Calculated properties

With r2SCAN, we obtain for rhombohedral TlGeI3 (R3m, rhombohedral) an atomic volume of 43.6 Å³/atom. Calculations on trigonal ordered InSe0.75S0.25 (P3m1, trigonal) with r²SCAN+D3(BJ) yield an atomic volume of 28.5 Å³/atom. With LDA, we obtain for hexagonal Zr3Co3GeSi2 (P-6, hexagonal) an atomic volume of 14.2 Å³/atom. Calculations on rhombohedral Pb3Sn2S2Se3 (R3m, rhombohedral) (ε_biax = +3% in the (001) plane) with PBE yield an atomic volume of 29.1 Å³/atom. With PET-OMAD-S (machine-learned potential), we obtain for orthorhombic NiSi (Pnma, orthorhombic) (ε_biax = +2% in the (001) plane) an atomic volume of 12.0 Å³/atom. When unstrained NiSi (Pnma) is measured, the volume is 12.10 Å³/atom (diffraction). With MACE-MPA-0+D3(BJ) (machine-learned potential), we obtain for ScIn2AlO6 (R3) (-2.4% biaxial strain in the (0001) plane) an atomic volume of 11.1 Å³/atom. Calculations on trigonal SbAlNAs (P3m1, trigonal) with PET-OMat-S (machine-learned potential) yield an atomic volume of 20.9 Å³/atom. Calculations on orthorhombic TiMo (Cmmm, orthorhombic) (ε_biax = -0.5% in the (001) plane) with AM05 yield an atomic volume of 15.4 Å³/atom. With PBE+U, we obtain for hexagonal Ba2Mn5Ge3O18 (P-6, hexagonal) an atomic volume of 15.0 Å³/atom. With SevenNet-l3i5 (machine-learned potential), we obtain for cubic TaSi (Fm-3m, cubic) an atomic volume of 17.0 Å³/atom. Calculations on In2AlSbAs2 (I-4m2) with PET-MAD-S 1.6 (machine-learned potential) yield an atomic volume of 28.4 Å³/atom. With PET-OMAD-S (machine-learned potential), we obtain for orthorhombic AgLiS (Cmcm, orthorhombic) (ε_biax = +2% in the (010) plane) an atomic volume of 18.4 Å³/atom. With PBEsol, we obtain for tetragonal CoFePd3Ni3 (P-4m2, tetragonal) an atomic volume of 12.2 Å³/atom. With PBE, we obtain for monoclinic ZrGePbO6 (P2, monoclinic) an atomic volume of 22.7 Å³/atom. With LDA, we obtain for cubic ordered Sn0.125Si0.875 (P-43m, cubic) an atomic volume of 21.0 Å³/atom. Calculations on monoclinic LaYNb2O8 (C2, monoclinic) with MACE-MPA-0 (machine-learned potential) yield an atomic volume of 13.6 Å³/atom.